BaFeO3 [#166]
functional: r2SCAN+U
remark: the magnetic order is undecided
total magnetic moment per atom: 0.00 Bohr magnetons per atom
experiment: BaFeO3 (cubic perovskite, Pm-3m): saturation moment per atom = 0.7 μB (powder, in a saturating field, magnetisation)

LiCuAl2 [#225]
functional: GGA-PBE
total magnetic moment per atom: 0.00 Bohr magnetons per atom